Task: estimate the DD-r2SCANH result for a Te_Se center (site 3 of 4) in delta-GaSe (1-in-24 replacement).
Answer: theoretical largest gap near EF 2.140 eV and theoretical E_gap (HOMO-LUMO) 2.140 eV
Measurements on GaSe (P63mc) find a band gap of 2.3 eV (film, 3 layers, 77 K, scanning tunnelling spectroscopy).

Task: estimate the r2SCAN result for Sb substituting for Sn in SnSi4 in C2/m (1 in 6).
Answer: theoretical largest gap near EF 0.518 eV and theoretical E_gap (HOMO-LUMO) 0.000 eV

Task: estimate the RS-DDH result for Y2NCl3 in Pbcn.
Answer: theoretical largest gap near EF 5.665 eV and theoretical E_gap (HOMO-LUMO) 5.665 eV

Q: What does r2SCAN give for a Ti_Ba center (8-fold site) in Ba3SiO5 in I4/mcm, no. 140 (1-in-12 replacement)?
A: The theoretical largest gap near EF is 2.728 eV and the theoretical E_gap (HOMO-LUMO) is 0.767 eV.

Task: estimate the DD-r2SCANH result for an Ir_Cu center in 3R-InCuO2 (1-in-13 replacement).
Answer: theoretical largest gap near EF 1.648 eV, theoretical E_gap (HOMO-LUMO) 1.648 eV, total magnetization of the cell 2 μ_B and largest local magnetic moment (spin contribution) 1.655 μ_B

Task: estimate the r2SCANh result for a Rh_Ga center in hexagonal GaYO3 in P63cm, no. 185 (1-in-6 replacement).
Answer: theoretical largest gap near EF 2.014 eV, theoretical E_gap (HOMO-LUMO) 2.014 eV, total magnetization of the cell 2 μ_B and largest local magnetic moment (spin contribution) 1.308 μ_B

Q: What does HSE06 give for Hg substituting for Tl in Tl3TaS3Se in R3m (1 in 12)?
A: The theoretical largest gap near EF is 1.177 eV, the theoretical E_gap (HOMO-LUMO) is 0.779 eV, the total magnetization of the cell is 1 μ_B and the largest local magnetic moment (spin contribution) is 0.299 μ_B.

Q: What does EV93 give for Al2In3AsSb4 in C2, no. 5?
A: The theoretical largest gap near EF is 0.526 eV and the theoretical E_gap (HOMO-LUMO) is 0.526 eV.

Task: estimate the DD-RSH-CAM result for As substituting for Se in AgAlGeSe4 in I-4 (1 in 20).
Answer: theoretical largest gap near EF 1.484 eV, theoretical E_gap (HOMO-LUMO) 1.484 eV, total magnetization of the cell 1 μ_B and largest local magnetic moment (spin contribution) 0.395 μ_B
In experiments on undoped AgAlGeSe4 (phase not stated), the optical gap is 2.02 eV (298 K).

Task: estimate the r2SCAN result for a neutral Al_In center (site 1 of 2) in Al3GaIn2P6 in C2, no. 5 (36-atom simulation cell).
Answer: theoretical largest gap near EF 1.881 eV and theoretical E_gap (HOMO-LUMO) 1.881 eV

Q: What does HSE06 give for MnCu2GeS4 in Pmn21, no. 31?
A: The theoretical largest gap near EF is 1.796 eV, the theoretical E_gap (HOMO-LUMO) is 1.796 eV and the largest local magnetic moment (spin contribution) is 4.425 μ_B.
Measurements on MnCu2GeS4 (Pmn21) find a band gap of 1.9 eV and an ordered moment of 4.3 μB (for Mn, neutron diffraction).

Task: estimate the SCAN+rVV10 result for Ir substituting for Nb in Sr2NbN3 in C2/c (1 in 4).
Answer: theoretical largest gap near EF 0.784 eV and theoretical E_gap (HOMO-LUMO) 0.784 eV

Task: estimate the GW (G0W0@PBEsol) result for a Si_Be center in wurtzite BeO (1-in-24 replacement) (remark: doubtful).
Answer: theoretical largest gap near EF 5.270 eV
In experiments on undoped BeO (P63mc), the band gap is 10.5 eV.

Q: What does PBEsol give for ZnCd6S4Se3 in R3m, no. 160 (remark: doubtful: it relaxed to a cell whose proportions differ from the given one's by over 8%)?
A: The theoretical largest gap near EF is 0.600 eV and the theoretical E_gap (HOMO-LUMO) is 0.600 eV.

Task: estimate the RS-DDH result for AgCaAsO4 in Cmcm, no. 63.
Answer: theoretical largest gap near EF 4.232 eV and theoretical E_gap (HOMO-LUMO) 4.232 eV

Task: estimate the HSE06 result for a neutral V_Cd center (site 2 of 3) in Zn3Cd5S7Te in Cm, no. 8 (32-atom simulation cell).
Answer: theoretical largest gap near EF 1.506 eV, theoretical E_gap (HOMO-LUMO) 0.034 eV, total magnetization of the cell 1.999 μ_B and largest local magnetic moment (spin contribution) 0.434 μ_B

Task: estimate the LDA (VWN) result for delafossite InAgO2 in R-3m, no. 166.
Answer: theoretical largest gap near EF 0.256 eV and theoretical E_gap (HOMO-LUMO) 0.256 eV
As measured, InAgO2 (R-3m) has a band gap of 1.92 eV (α, delafossite).

Task: estimate the HSE06 result for VAgF6 in C2/m, no. 12.
Answer: theoretical largest gap near EF 2.066 eV and theoretical E_gap (HOMO-LUMO) 2.066 eV

Q: What does r2SCAN give for Cd substituting for Sn in LiNbO3-type ZnSnO3 in R3c (1 in 8)?
A: The theoretical largest gap near EF is 1.702 eV and the theoretical E_gap (HOMO-LUMO) is 0.045 eV.
Measurements on undoped ZnSnO3 (R3c) find a band gap of 3.4 eV.

Q: What does HSE12 give for a neutral V_As center (site 2 of 2) in AlGa6P5As2 in Cm, no. 8 (42-atom simulation cell)?
A: The theoretical largest gap near EF is 0.961 eV, the theoretical E_gap (HOMO-LUMO) is 0.725 eV, the total magnetization of the cell is 1 μ_B and the largest local magnetic moment (spin contribution) is 0.192 μ_B.

Q: What does HSE06 give for a Sc_La center in IrLaH6 in R-3m, no. 166 (1-in-4 replacement)?
A: The theoretical largest gap near EF is 3.135 eV and the theoretical E_gap (HOMO-LUMO) is 3.135 eV.

Task: estimate the HISS result for a sheet of Ta2W2MoS10.
Answer: theoretical largest gap near EF 1.469 eV and theoretical E_gap (HOMO-LUMO) 0.654 eV

Task: estimate the HSE06 result for Pb substituting for Y (site 2 of 4) in Ba3Y4O9 in R3 (1 in 8).
Answer: theoretical largest gap near EF 2.256 eV, theoretical E_gap (HOMO-LUMO) 0.789 eV and largest local magnetic moment (spin contribution) 0.146 μ_B
As measured, undoped Ba3Y4O9 (R3) has a band gap of 5.59 eV (powder, diffuse reflectance).

Task: estimate the DD-RSH-CAM result for a neutral O interstitial in Al3PSb2 in Pm (48-atom cell).
Answer: theoretical largest gap near EF 1.468 eV and theoretical E_gap (HOMO-LUMO) 1.468 eV

Task: estimate the r2SCAN result for PtBaS6 in P-1, no. 2.
Answer: theoretical largest gap near EF 1.636 eV and theoretical E_gap (HOMO-LUMO) 1.636 eV

Q: What does HSE06 give for a neutral S vacancy (next to 1 Ag, 1 Sc and 2 Zr) in ScAgZrS4 in Imma (28-atom cell)?
A: The theoretical largest gap near EF is 1.412 eV and the theoretical E_gap (HOMO-LUMO) is 1.412 eV.

Q: What does PBEsol give for P substituting for Te in La2TeH4 in R-3m (25% P)?
A: The theoretical largest gap near EF is 1.607 eV and the theoretical E_gap (HOMO-LUMO) is 0.000 eV.

Task: estimate the r2SCAN0 result for GaSc2YN4 in R3m, no. 160.
Answer: theoretical largest gap near EF 2.192 eV and theoretical E_gap (HOMO-LUMO) 2.192 eV

Task: estimate the HSE06 result for a neutral V_Zn center in ZnCd3S2Te2 in Pm, no. 6 (32-atom simulation cell).
Answer: theoretical largest gap near EF 1.284 eV and theoretical E_gap (HOMO-LUMO) 0.000 eV

Q: What does DD-PBE0 give for a neutral N interstitial in Th3N4 in R-3m (28-atom cell)?
A: The theoretical largest gap near EF is 1.644 eV, the theoretical E_gap (HOMO-LUMO) is 0.000 eV, the total magnetization of the cell is 1 μ_B and the largest local magnetic moment (spin contribution) is 0.199 μ_B.
In experiments on undoped Th3N4 (R-3m), the band gap is 1.7 eV.

Q: What does r2SCANh give for a Pb_As center in CdAs2 in I4122, no. 98 (1-in-16 replacement) (remark: doubtful: a hybrid seldom loses a moment, so this one has probably kept a false state from its start)?
A: The theoretical largest gap near EF is 0.214 eV, the theoretical E_gap (HOMO-LUMO) is 0.000 eV, the total magnetization of the cell is 0.000 μ_B and the largest local magnetic moment (spin contribution) is 0.000 μ_B.
Experiment gives undoped CdAs2 (I4122) a band gap of 1.0 eV (approximate value, crystalline).

Task: estimate the HSE06 result for Na2UF6 in P-3 (remark: doubtful).
Answer: theoretical largest gap near EF 3.571 eV